First-principles data

TaPtS<sub>2</sub>Se<sub>2</sub> (C2/m) was studied in rev-vdW-DF2, where its volume equals 21.8 Å³/atom.

Within PBE, a 2D sheet of TaPtS<sub>3</sub>Se (isotropic in-plane strain of +1%) is found to have a work function of 4.90 eV.

Within LAK, TaSbSe<sub>5</sub> (I4mm) is found to have a density of states within about 0.2 eV of the Fermi level of 0.441 states/eV per atom.

Within PBE, A7 elemental antimony (+0.75% biaxial strain parallel to (11-20)) (remark: doubtful) is found to have an energy relative to the unstrained cell of 0.680 meV/atom.

Within PBEsol, Na2CO3 (C2/m) (+2.4% biaxial strain in the (001) plane) is found to have a calculated smallest direct gap of 3.725 eV.

ScAuGe (P4/nmm) was studied in PET-OMat-S (machine-learned potential), where its energy relative to the F-43m order equals 281.2 meV/atom.

Within PBEsol, CuRh2Se4 (Fd-3m) (at 5 GPa) is found to have a volume of 18.3 Å³/atom.

Within PBE, Sc<sub>3</sub>In<sub>2</sub>N<sub>5</sub> (C2/m) (uniaxial strain ∥ [001]: -1.5%) is found to have a volume of 12.0 Å³/atom.

Rh<sub>5</sub>Ga<sub>2</sub>As (Pbam) (+1.5% biaxial strain parallel to (100)) was studied in PBE, where its calculated band gap equals 0.00 eV.

Within r2SCAN, rubidium calcium trifluoride (Pm-3m) is found to have a Poisson's ratio (Hill average) of 0.273, a longitudinal speed of sound in a polycrystal of 5.283 km/s, a transverse speed of sound in a polycrystal of 2.952 km/s and an elastic Debye temperature of 375.2 K. Experimentally, RbCaF3 (Pm-3m) has a Poisson's ratio of 0.27 (cubic perovskite, 298 K, Hill average of measured single-crystal elastic constants, ultrasonic pulse), a longitudinal speed of sound of 5.028 km/s (cubic perovskite, 298 K, isotropic Hill average of measured single-crystal elastic constants, ultrasonic pulse), a transverse speed of sound of 2.821 km/s (perovskite, 298 K, Hill average of measured single-crystal constants, ultrasonic pulse) and a Debye temperature of 358.7 K (perovskite (cubic), 298 K, from elastic constants, from room-temperature elastic constants, Hill average, ultrasonic pulse).

NaSrIn<sub>3</sub>P<sub>4</sub> (P-43m) was studied in PBEsol, where its lattice constant a equals 6.259 Å, its density equals 3.921 g/cm³ and its mean distance to the nearest neighbour equals 2.646 Å.

Ga2AsCl (Pmn21) (+2% biaxial strain in the (001) plane, other dimensions held) was studied in PET-MAD-S 1.6 (machine-learned potential), where its energy relative to the unstrained cell equals 3.900 meV/atom and its mean in-plane stress, positive in tension equals 1.114 GPa.

Pb2ZrSnO6 (Pmm2) (-1% biaxial strain in the (001) plane) was studied in HSE06@PBE, where its calculated smallest direct gap equals 3.501 eV.

Ni2In-type Mn2Sn (P63/mmc) was studied in RPBE (remark: doubtful), where its density of states within about 0.2 eV of the Fermi level equals 0.555 states/eV per atom.

Within PBEsol, cubic Pt<sub>3</sub>Al is found to have a volume of 14.5 Å³/atom.

A 2D sheet of SnSb<sub>2</sub>Te<sub>4</sub> was studied in r2SCAN, where its electron affinity equals 4.12 eV.

Within PBEsol, MgHgZn2O4 (P3m1) (remark: without LO-TO splitting) is found to have a top optical phonon of 608 cm-1.

In<sub>3</sub>Cu<sub>5</sub>O<sub>4</sub> (C2/m) was studied in r2SCAN (remark: doubtful: it includes the strain energy of another functional's geometry), where its energy of formation equals -0.53 eV/atom.

Ta<sub>3</sub>Ga<sub>2</sub> (P4/mbm) was studied in PBE, where its density of states within about 0.2 eV of the Fermi level equals 0.324 states/eV per atom.

Within PBEsol, zinc blende boron monophosphide (F-43m) (uniaxial strain ∥ [111]: -1%) is found to have a lattice constant a of 4.508 Å, a density of 3.029 g/cm³, a mean distance to the nearest neighbour of 1.943 Å, a shortest distance from P to its first shell of neighbours of 1.943 Å, a longest distance from P to its first shell of neighbours of 1.955 Å and a mean transverse strain of 0.099 %. Experiment gives unstrained BP (sphalerite, F-43m) a density of 2.97 g/cm³ (theoretical (X-ray) density). Experiment gives unstrained BP (zincblende, F-43m) a = 4.538 Å (298 K).

Within LDA, ReIrCu<sub>2</sub>N<sub>6</sub> (R-3) (pressure: 16 GPa) is found to have a calculated band gap of 0.00 eV.

SnGeO<sub>4</sub> (I4<sub>1</sub>md) (+1.5% biaxial strain parallel to (001)) was studied in rigid-ion Morse (force field), where its energy relative to the unstrained cell equals 6.369 meV/atom and its mean in-plane stress, positive in tension equals 6.148 GPa.

GaAlSb<sub>2</sub> (P3m1) was studied in PBEsol, where its lowest optical phonon at the zone centre (negative if imaginary) equals 30.37 cm⁻¹.

BiCuSeO (P4/nmm) (-2% biaxial strain in the (110) plane) was studied in r2SCAN, where its hole mass (harmonic mean over directions) equals 0.477 m_e. Experimentally, unstrained BiCuSeO (P4/nmm) has a hole mass of 0.6 m_e (powder).

Within PBEsol, Mg<sub>2</sub>CdZn<sub>3</sub>O<sub>6</sub> (Cm) (remark: doubtful) is found to have a hole mass (harmonic mean over directions) of 0.761 m_e.

Within PBE+U, TmGdMnB<sub>2</sub> (Pnma) is found to have a volume of 17.3 Å³/atom.

Within LDA, triclinic CuWO4 (P-1) (remark: doubtful) is found to have an energy of formation of -2.01 eV/atom. As measured, it has a formation enthalpy of -1105 kJ/mol, or -1.9088 eV/atom (298 K).

Within PBE, Ir<sub>11</sub>Ni (P-6m2) (pressure: 4 GPa) is found to have a lowest optical phonon at the zone centre (negative if imaginary) of 25.03 cm⁻¹.

NaScF4 (P-6) was studied in PBEsol, where its volume equals 10.6 Å³/atom. As measured, NaScF4 (P31) has a volume of 12.50 Å³/atom (293 K, diffraction).

Within SevenNet-0 (machine-learned potential), Zn<sub>2</sub>Hg<sub>2</sub>SeTe<sub>3</sub> (Pm) is found to have an energy of formation of -0.35 eV/atom.

Within r2SCAN, SnSi<sub>4</sub>C (P3m1) (+1.6% biaxial strain parallel to (0001)) is found to have a lattice constant a of 3.781 Å, a lattice constant c of 9.334 Å, a density of 3.492 g/cm³, a mean distance to the nearest neighbour of 2.199 Å, a shortest distance from Si to its first shell of neighbours of 1.906 Å and a longest distance from Si to its first shell of neighbours of 2.573 Å.

cubic caesium lead triiodide was studied in PBE0@PBE (remark: doubtful: the k-mesh, or the interpolation on it, may be too coarse), where its calculated smallest direct gap equals 2.471 eV.